DFT results

ScGaAl2O6 in R3; BLYP; calculated energy gap: 4.9 eV
Zn6S5Te in Cm, #8, gallium incorporated on the zinc sublattice (site 5 of 6), sublattice concentration 1/12; LDA (remark: doubtful: it includes the strain energy of another functional's geometry); substitution energy E_sub: 1.4 eV
NiTiSi4 in P4/mmm, #123; r2SCAN; lattice parameter a: 3.557 Å; lattice constant c: 6.901 Å; D_calc: 4.163 g cm⁻³; average nearest-neighbor distance ⟨d_NN⟩: 2.386 Å; closest atom–atom distance: 2.338 Å
TiNi2Zn2SiO8 in Imm2, #44; HSE06; maximum local spin moment: 1.694 μB
NiCoFe2(110) surface in P4/mmm, #123, 6.1 Å thick; LDA; net magnetic moment μ: 1.9 μ_B/atom
In in Fm-3m; TPSS; mean density of states in a window of roughly ±0.4 eV centred on E_F: 0.480 states/eV per atom
ZnGeN2(11-20) surface in R3m, #160, 9.5 Å thick; PET-OMat-S+D3(BJ) (machine-learned potential); surface energy γ: 1.5 J/m²
Ge3C in P-4m2, #115; PBEsol; lattice parameter a: 3.621 Å; lattice constant c: 10.29 Å
CrAgS2 in R3m, #160; PBE; maximum local spin moment: 2.810 μB; vs observed: ordered moment 2.66 μB (for Cr, at 1.5 K, by neutron diffraction, on a powder)
CuAu-I ordered InGaAs2 in P-4m2; vdW-DF; calculated HOMO-LUMO gap: 0.000 eV
HfTi2CN2 in I4mm, #107, neutral hafnium vacancy, 30-atom simulation cell; PBEsol; mean density of states in a window of roughly ±0.4 eV centred on E_F: 0.270 states/eV per atom
In4Te2SeS in Cm, #8, free-standing 2D crystal, 1L nanosheet; rev-vdW-DF2 (remark: doubtful); electron affinity χ: 4.5 eV
NaCrSe2 in R-3m, (11-20) surface, 7.6 Å film; r2SCAN; calculated energy gap: 0.4 eV
chalcopyrite AlCuS2(110) surface, 7.6 Å thick; HSEsol; ionisation energy: 6.5 eV
Si, film with its surfaces parallel to the (001) planes, approximately 10 Å thick, with In on the outermost Si sites; PBEsol; workfunction: 4.0 eV
Au2Ag5PdIn2 in Pm; LAK; mean density of states in a window of roughly ±0.4 eV centred on E_F: 0.279 states/eV per atom
Ge in P-3m1, In substituting for Ge, under -2% of biaxial strain in the (0001) plane, 1 in 36; rev-vdW-DF2 (remark: doubtful: it includes the strain energy of another functional's geometry); substitution energy E_sub: 0.7 eV
GaLiO2(010) surface in Pna21, #33, 9.6 Å thick; PBEsol; electron affinity χ: 3.7 eV
C, substitutional boron atom in a sheet, in-plane biaxial strain ε = +3.2%, substitution fraction 1/32; PBE (remark: doubtful); net spin magnetization integrated over the cell: 0.500 μB; maximum local spin moment: 0.055 μB
CoNbO4 in C2/m, (100) surface, 5.8 Å film; PBEsol+U; ionisation energy: 8.2 eV
Sn5Ba(11-20) surface in P6/mmm, #191, 8.0 Å thick; r2SCAN; average nearest-neighbor distance ⟨d_NN⟩: 3.160 Å; geometric slab thickness excluding atomic radii: 5.300 Å; closest atom–atom distance: 2.977 Å
ZnCdSb4(110) surface in F222, #22, 9.2 Å thick; PET-OMat-S (machine-learned potential); surface energy γ: 0.3 J/m²
Pt2Al3 in P-3m1, (10-10) surface, 11.0 Å film; PET-OMat-S (machine-learned potential); surface energy γ: 1.8 J/m²
cinnabar CdTe in P3121, (10-10) surface, 17.0 Å film; PBE+D3(BJ); electron affinity χ: 4.0 eV; vs observed: CdTe (zinc blende, F-43m): electron affinity 4.3 eV
ZnMgO2 in Amm2, #38, gallium incorporated on the zinc sublattice (site 3 of 3), sublattice concentration 1/6; PBEsol; substitution energy E_sub: 0.9 eV
Nb3CN2 in P-6m2, neutral C vacancy, 24-atom cell, from the pure elements; PET-OMat-S (machine-learned potential); ΔE_f: 2.1 eV
ZnMg in Pmma, #51; RPBE; volume: 19 Å³/atom
layered alpha-AlLiO2; r2SCAN; calculated energy gap: 7.5 eV
GaAl2In3Se3Te3, free-standing 2D crystal; HSE06 (remark: doubtful: it includes the strain energy of another functional's geometry); E_mix (reference: InGaSeTe and InAlSeTe sheets of the same type): -3.393 meV atom⁻¹
SnGe3Si8 in P3m1, #156; HSE06; calculated max. energy gap near E_F: 0.405 eV; calculated HOMO-LUMO gap: 0.405 eV
ThGe2(001) surface in Cmcm, #63, 7.9 Å thick; r2SCAN; average nearest-neighbor distance ⟨d_NN⟩: 2.720 Å; geometric slab thickness excluding atomic radii: 5.999 Å; closest atom–atom distance: 2.512 Å
Bi3AlO6 in R3, Sn substituting for Bi (site 3 of 3), 1 in 9; PBE; lattice parameter a: 5.798 Å; lattice constant c: 14.62 Å; average distance from the dopant site to its 6 nearest neighbors: 2.129 Å; ΔV/V (per-atom volumes): -3.010 %